First-principles data

full-Heusler InNi2Sc
functional: LAK
volume: 15.9 Å³ per atom

ordered Mg0.2Cd0.4Zn0.4O in R3m, -1% biaxial strain in the (10-10) plane
functional: HSE
volume: 13.4 Å³ per atom

PdAuZn in Cm
functional: HSEsol
volume: 14.9 Å³ per atom

SnGeS3 in R-3
functional: DFT-LDA
volume: 21.0 Å³ per atom
experiment: SnGeS3 (P21/c): volume 24.47 Å³/atom (diffraction)

ordered LiTlS0.5Te1.5 in C2, -0.5% biaxial strain in the (001) plane
functional: GGA-PBEsol
volume: 30.3 Å³ per atom

Mg2Rh6C in Fm-3m
functional: HSE12
volume: 13.2 Å³ per atom

CaNbO3 in R3c
functional: GGA-PBEsol
volume: 12.3 Å³ per atom

CuSeO3 (copper(II) selenite) in P-1, at 8 GPa
functional: DFT-LDA
remark: not the ground state
volume: 10.4 Å³ per atom
experiment: CuSeO3 (P21/c) at ambient pressure: volume 13.36 Å³/atom (diffraction)

Ba4FN3 in Pm-3m
functional: SevenNet-0 (machine-learned potential)
volume: 24.0 Å³ per atom

Ag2LiS4Sb in I-4, -1% uniaxial strain along [110]
functional: GGA-PBEsol
volume: 22.5 Å³ per atom

ordered Ba0.5Sr0.5Mg2AuAg in Amm2
functional: HSE
volume: 25.7 Å³ per atom

ordered HfSnSe0.5S0.5 in P4mm
functional: r2SCANh
volume: 20.8 Å³ per atom

ErFSe in P4/nmm
functional: SevenNet-0 (machine-learned potential)
volume: 17.5 Å³ per atom
experiment: ErFSe (Pnma): volume 21.06 Å³/atom (diffraction)

NbRuIrCo in Pmmm
functional: HISS
volume: 13.4 Å³ per atom

TaAuPtPd in I-4m2
functional: DFT-LDA
volume: 15.4 Å³ per atom

CoFeTa4 in I422
functional: optB88-vdW
volume: 15.6 Å³ per atom

LiTaO2 in P63/mmc
functional: r²SCAN
volume: 9.5 Å³ per atom

Se2SnZn in Cm
functional: BEEF-vdW
volume: 30.0 Å³ per atom

KLiNaTe4V in I-4
functional: r2SCAN+D3(BJ)
volume: 33.3 Å³ per atom

NbO5V in Pmn2_1, +2.4% biaxial strain in the (001) plane
functional: vdW-DF3-opt1
volume: 13.4 Å³ per atom

AlB4Zn in P6/mmm
functional: MACE-MPA-0 (machine-learned potential)
volume: 8.7 Å³ per atom

Mg2SiGeSb4 in I-4
functional: r2SCAN+rVV10
volume: 30.5 Å³ per atom

ordered SnCdS0.5TeSe0.5 in Pm
functional: vdW-DF2
volume: 32.7 Å³ per atom

AgBiF6Li2 in R3
functional: PET-MAD-S 1.6+D3(BJ) (machine-learned potential)
volume: 11.5 Å³ per atom